Pb2ZrGeO6 in Amm2, -1.2% biaxial strain in the (100) plane by PET-MAD-S 1.6 (machine-learned potential) => strain energy 1.798 meV atom⁻¹, mean in-plane stress (negative in compression) -1.747 GPa
BaGa₂H₂ in P3̄m1 by LAK => computed bandgap energy 0.00 eV
Ga₂Al₂N₃As in P3m1 by DFT (PBE) => formation energy per atom -0.55 eV/atom
Sn₂PtS₃Se₃ in Cm, +0.8% equibiaxial strain in (001) by r²SCAN+rVV10 => maximum first-shell bond length around selenium 2.699 angstrom, strain perpendicular to the (001) plane -1.012 %
HgMg3S2Se2 in P3m1 by DFT (PBEsol) (remark: doubtful) => static dielectric constant κ 9.6
CdSnSSe in P4/mmm by DFT (PBE) => N(E) within ~0.2 eV of EF 0.175 states/eV per atom, average vF 7.385 10⁵ m/s
LaAs in F4̄3m, at a pressure of 1 GPa by MACE-MPA-0 (machine-learned potential) => volume per atom 38.6 Å³/atom; vs expt.: LaAs (Fm-3m) at ambient pressure: volume 28.72 Å³/atom (diffraction)
cubic RbPbI₃ by SevenNet-l3i5 (machine-learned potential) => longitudinal acoustic velocity (polycrystalline average) 2.633 km s⁻¹, transverse elastic wave velocity in the polycrystal 1.215 km s⁻¹, Debye temperature ΘD from the average sound velocity 109.6 K
SbGaNAs in R3m by DFT (PBEsol) => volume per atom 19.6 Å³/atom
arsenopyrite (FeAsS), -1% equibiaxial strain in (100) by DFT-LDA => conduction-band effective mass 2.54 m0
RhO₂, ultrathin sheet, +1% in-plane biaxial strain by PET-OMat-S (machine-learned potential) => lowest ω_opt(Γ) (< 0 if imaginary) 450.4 cm⁻¹
ZrCuInBi in P4/nmm, +2% biaxial strain in the (001) plane by MACE-MPA-0 (machine-learned potential) => volume per atom 21.9 Å³/atom